Calculated properties

formula, space group, method, result, expt.
Al2O3, "C2/m, no. 12", rigid-ion Morse (force field), atomic volume 8.6 A^3/atom, "Al2O3 (R-3c): volume 8.47 Å³/atom (300 K, diffraction)"
CeCu2BiO2Se2, "P4mm, no. 99", r2SCAN+SOC, mean density of states in a window of roughly ±0.2 eV centred on EF 0.712 states/eV per atom; largest atomic spin magnetic moment 0.850 Bohr magnetons; magnitude of the largest atomic orbital magnetic moment 0.337 Bohr magnetons, -